[DFT-PBEsol] Ti2Cu3Ag (P-6m2): average volume per atom = 14 A^3/atom
[DFT-HSE06] high-temperature hexagonal barium aluminum oxide, -0.75% uniaxial strain along [1-100]: average volume per atom = 15 A^3/atom [experiment: unstrained BaAl2O4 (P6322): volume 14.88 Å³/atom (diffraction)]
[DFT-r2SCAN] SrMgGa3 (I-4m2): average volume per atom = 22 A^3/atom
[OFR2] CsRb3Tl2Ag2Te4 (Pm): average volume per atom = 37 A^3/atom